Calculated properties

monoclinic LaTaO4 (P21/c), Sr substituting for La, 1 in 4
functional: PBEsol
ΔE_sub: 3.94 eV

Ba2SrAg (R3m)
functional: vdW-DF3-opt2
remark: doubtful: it includes the strain energy of another functional's geometry
formation energy: -0.07 eV per atom

Ag2Zn8Ga(001) slab (C2/m), t_film = 6.3 Å
functional: PBEsol
remark: doubtful: the k-mesh, or the interpolation on it, may be too coarse
vacuum work function: 4.42 eV

CoNiCu6Al4 (C2/m)
functional: PBEsol
computed bandgap: 0.00 eV

Mo4Cr3WMn4Al4 (P-43m)
functional: PBEsol
density of states N(E) averaged over approximately EF ± 0.4 eV: 0.815 states/eV per atom
spin polarization near EF: -42.39 %
highest spin moment of any atom: 1.308 μ_B
E_mix (ref. MoCrMnAl and MoWMnAl, both F-43m): 8.502 meV atom⁻¹
Hill-averaged shear modulus GH: 95.26 GPa
E_VRH: 249.7 GPa

Hf3Zn2In(110) slab (P4/mmm), t_film = 8.5 Å
functional: HSE06
vacuum work function: 3.93 eV

Cd2Zn4S3Te3 (P3m1), substitutional Ag impurity at the Cd site (Ag_Cd) (next to 3 S and 1 Te), 1 out of 8
functional: r²SCAN+rVV10
computed electronic gap between occupied and empty levels: 0.000 eV

beta-MoB2 (R-3m), Pd substituting for Mo, 12.5% Pd
functional: r²SCAN+SOC
density of states N(E) averaged over approximately EF ± 0.4 eV: 0.350 states/eV per atom

hematite (iron sesquioxide)
functional: PBEsol
remark: doubtful: the run may have ended in a false, metastable or unconverged electronic or spin state
volume per atom: 8.4 Å3/atom
experiment: volume = 10.06 Å³/atom (diffraction)

MnPt3Sb8 (R-3), (0001) surface, 3.7 Å film
functional: PBEsol
remark: not the ground state; doubtful
vacuum work function: 4.37 eV

Y6Bi2Sb3Te (P-1), W substituting for Sb (site 1 of 2), 1 in 9
functional: r²SCAN+SOC
density of states N(E) averaged over approximately EF ± 0.4 eV: 0.289 states/eV per atom

ZrTa2Al4 (I4/mmm)
functional: PBEsol
K0: 143 GPa